{"compound": "HfWCSi", "space_group": "R3m", "method": "PBEsol", "density of states within about 0.2 eV of the Fermi energy [states/eV per atom]": 0.420, "⟨vF⟩ [10⁵ m/s]": 3.866}
{"compound": "Zn3Au", "space_group": "P-6m2", "method": "AM05", "remark": "doubtful", "⟨vF⟩ [10⁵ m/s]": 11.43}
{"compound": "Ru2CoIrSi8", "space_group": "R-3m", "method": "r2SCAN", "density of states within about 0.4 eV of the Fermi energy [states/eV per atom]": 0.410}
{"compound": "SnSi11", "space_group": "P3m1", "system": "-2.25% equibiaxial strain in (0001)", "method": "r2SCAN", "calculated energy band gap [eV]": 0.00}
{"compound": "GaBSF4", "space_group": "F-43m", "method": "PBEsol", "density [g/cc]": 3.690, "average nearest-neighbor distance ⟨dNN⟩ [Å]": 1.831, "a [Å]": 6.976, "average distance from the Ga site to its 16 nearest neighbors [Å]": 2.939}
{"compound": "AlRu", "space_group": "P-6m2", "system": "lattice parameters set to RuIr values", "method": "PBEsol", "lowest optical phonon frequency at Γ (imaginary shown as negative) [cm⁻¹]": 174.8}
{"compound": "SnAg2Li", "space_group": "Pm-3m", "experimental value": "SnAg2Li (Fm-3m): volume = 17.90 Å³/atom (293 K, diffraction)", "method": "r2SCAN", "V/N [Å^3/atom]": 18.2}
{"compound": "ZrHfCN", "space_group": "P-6m2", "system": "-3% (0001) biaxial strain, out-of-plane dimension fixed", "method": "PBE", "average nearest-neighbor distance ⟨dNN⟩ [Å]": 2.247, "minimum first-shell coordination distance d_min of C [Å]": 2.228, "longest center-to-vertex distance in the C coordination polyhedron [Å]": 2.298}
{"compound": "GeSi5", "space_group": "Cm", "system": "+2.4% (001) biaxial strain, out-of-plane dimension fixed", "method": "PBE0@PBE", "calculated energy band gap [eV]": 1.59}
{"compound": "CrVB7C", "space_group": "Pm", "method": "PBE", "calculated energy band gap [eV]": 0.00}
{"compound": "Hf5Co4Ni", "space_group": "P4/mmm", "system": "+3% biaxial strain in the (001) plane", "method": "PBE", "density of states within about 0.2 eV of the Fermi energy [states/eV per atom]": 1.062, "spin polarisation near the Fermi level [%]": -12.97, "largest local spin magnetic moment μ_spin [μ_B]": 0.725}
{"compound": "Sn2GeSi", "space_group": "Pmm2", "system": "-2.25% [100] uniaxial strain", "method": "GFN1-xTB (tight binding)", "strain-induced change in total energy [meV/atom]": 2.726, "longitudinal stress in uniaxial tension (+) or compression (−) [GPa]": -1.190}
{"compound": "NiCoLi2O4", "space_group": "Imma", "system": "relaxed from Imma structure 1", "method": "PBEsol", "total magnetic moment per atom [μ_B/atom]": 0.12}
{"compound": "In2AlB3N6", "space_group": "P3m1", "method": "MACE-MPA-0 (machine-learned potential)", "remark": "doubtful: it includes the strain energy of another functional's geometry", "heat of formation [eV per atom]": -0.01}
{"compound": "MnFeCo2", "space_group": "P2/m", "method": "PBE", "V/N [Å^3/atom]": 11.6}
{"compound": "CsKFe4As4", "space_group": "Cmmm", "system": "-0.75% uniaxial strain along [100]", "method": "PBEsol", "total magnetic moment per atom [μ_B/atom]": 0.30}